DFT results

When ordered AlTa₀.₅Nb₀.₅O₄ (Cm, no. 8) (-0.75% biaxial strain parallel to (001)) is calculated with MACE-MPA-0+D3(BJ) (machine-learned potential), the energy relative to the unstrained cell is 1.443 meV/atom and the mean in-plane stress, positive in tension is -2.594 GPa.
We ran DFT (LDA) on ordered W₀.₇₅Mo₀.₂₅S₀.₅Te₁.₅ (Pm, no. 6) (external pressure of 2 GPa) and found that its density of states within about 0.4 eV of the Fermi level is 0.326 states/eV per atom.
When AuSb2GaTe5 (P-3m1) (+3% shear strain between [0001] and [1-100]) is calculated with rVV10, the mean distance to the nearest neighbour is 2.995 Å, the shortest distance from Te to its first shell of neighbours is 2.908 Å and the longest distance from Te to its first shell of neighbours is 3.232 Å.
We ran DFT-PBE on wurtzite GaN (P63mc) (remark: without LO-TO splitting) and found that its highest zone-center phonon frequency is 654 cm⁻¹. In the lab, it shows a highest zone-centre phonon of 692 cm⁻¹ (300 K, inelastic x-ray scattering).
When HS (Fm3̄m, no. 225) is calculated with DFT (r2SCAN) (remark: doubtful: it includes the strain energy of another functional's geometry), the energy relative to the P41212 structure is 1371 meV/atom.
When ZrGeO₄ (Pmn2₁, no. 31) (+3% biaxial strain parallel to (100)) is calculated with MS2, the hole mass (harmonic mean over directions) is 2.011 m_e, the energy relative to the unstrained cell is 21.15 meV/atom and the mean in-plane stress, positive in tension is 9.840 GPa.
We ran SevenNet-0 (machine-learned potential) on KCrAs2S7 (C2) and found that its bulk modulus is 15 GPa.
When La₂NiGaSb₄ (lanthanum nickel gallium antimonide) (P4̄m2, no. 115) is calculated with DFT-PBEsol, the volume is 24.3 Å³ per atom.
We ran DFT (LDA) on TaSiC₂ (Pm, no. 6) (+1% biaxial strain parallel to (001)) and found that its volume is 12.0 Å³ per atom.
We ran DFT-PBEsol on PbSi₃C₂Ge₂ (P3m1, no. 156) and found that its lowest optical phonon at the zone centre (negative if imaginary) is 48.96 cm⁻¹.
We ran WC on Hf₂Y₂O₇ pyrochlore and found that its volume is 12.8 Å³ per atom.
When Al₂B₂N₃P (Pmm2, no. 25) is calculated with rev-vdW-DF2, the formation energy is -0.57 eV per atom.
We ran DFT (r2SCAN) on intermetallic InSn (Pm3̄m, no. 221) and found that its volume is 27.0 Å³ per atom.
We ran DFT (LDA) on Cr₂OSe (P4̄m2, no. 115) (remark: not the ground state) and found that its volume is 14.7 Å³ per atom.
We ran WC on Sc2AlN3 (I4/mmm) (+2.4% biaxial strain in the (110) plane) and found that its computed smallest direct gap is 0.405 eV.
We ran hybrid DFT (HSE06) on a sheet of VOBr (remark: doubtful: this k-mesh is coarse for a metal) and found that its ionization potential is 6.92 eV.